crystal; symmetry; case; theory; remark; result; expt.
zinc-blende ZnSe; F-43m; +3% biaxial strain in the (110) plane; LDA; -; mean atomic volume 23 Å^3/atom; unstrained ZnSe (F-43m): volume = 22.76 Å³/atom (diffraction)
Sn2Ge; Fm-3m, no. 225; -; MS2; -; "DOS near E_F (about ±0.2 eV) 0.398 states/eV per atom; avg. Fermi velocity v_F 10.11 10⁵ m/s"; -
cubic TiC; -; -; PBEsol; -; "unit-cell edge length a 4.295 Å; ρ 5.021 g cm⁻³; average nearest-neighbor distance 2.147 Å; average bond length from C to its 6 closest atoms 2.147 Å"; a = 4.325 Å (fcc (rock-salt)), density = 4.93 g/cm³ (fcc)
L12 ScAl3; -; -; r2SCAN; -; "DOS near E_F (about ±0.2 eV) 0.301 states/eV per atom; avg. Fermi velocity v_F 7.845 10⁵ m/s"; -
CaCuP; P63/mmc; -; LDA; -; ΔH_f -0.9 eV atom⁻¹; -
MgGeN2; R3m, no. 160; +1.5% biaxial strain in the (0001) plane, other dimensions held; PBE; -; calculated VBM–CBM gap 0.0 eV; MgGeN2 (Pna21): band gap = 4.28 eV (film, optical transmittance)
B1 ZrN; -; at 4 GPa; r2SCAN; -; calculated VBM–CBM gap 0.0 eV; ZrN (NaCl type, Fm-3m) at ambient pressure: band gap = 0 eV (a metal, no gap)
CsCl-type IrAl; -; -0.5% biaxial strain in the (001) plane; PBEsol; without LO-TO splitting; highest-frequency Γ mode without LO–TO splitting 296 cm⁻¹; -
B1 HfC; -; -; PET-OMAD-S (machine-learned potential); -; "longitudinal acoustic velocity (polycrystalline average) 5.841 km/s; transverse wave speed c_T in a polycrystalline solid 3.520 km/s; Debye temperature (elastic) 502.7 K"; Debye temperature = 549 K (NaCl type, calorimetric)
TaAlN2; P3m1, no. 156; -; MACE-MPA-0 (machine-learned potential); -; "second-order elastic constant C44 62.84 GPa; Hill-averaged Poisson ratio 0.359; longitudinal acoustic velocity (polycrystalline average) 6.197 km/s; transverse wave speed c_T in a polycrystalline solid 2.904 km/s; Debye temperature (elastic) 427.4 K"; -
2H-SnS2; P-3m1; +0.5% biaxial strain in the (0001) plane; PBE+D3; -; electron effective mass m* 0.43 m_e; -
GaAs; -; -; PET-OMAD-S (machine-learned potential); -; incompressibility 64 GPa; bulk modulus = 74.8 GPa
D022 TaAl3; -; -; PET-OMAD-S (machine-learned potential); -; incompressibility 125 GPa; -
Ba2AlGaSi2H2; Cm, no. 8; -; PBEsol; -; ΔH_f -0.5 eV atom⁻¹; -
CuAu-ordered InGaP2; -; -; PET-OMAD-S (machine-learned potential); -; "Voigt–Reuss–Hill shear modulus 34.58 GPa; VRH-averaged elastic modulus E 89.19 GPa; maximum phonon frequency at Γ (simulation cell) 334.4 cm⁻¹; mixing energy relative to InP and GaP in the F-43m structure 21.75 meV/atom; Hill-averaged Poisson ratio 0.290; longitudinal acoustic velocity (polycrystalline average) 5.087 km/s"; -
Ta2RuAl; I4/mmm, no. 139; -; PET-OMAD-S (machine-learned potential); doubtful: it relaxed to a cell whose proportions differ from the given one's by over 8%; mean atomic volume 16 Å^3/atom; -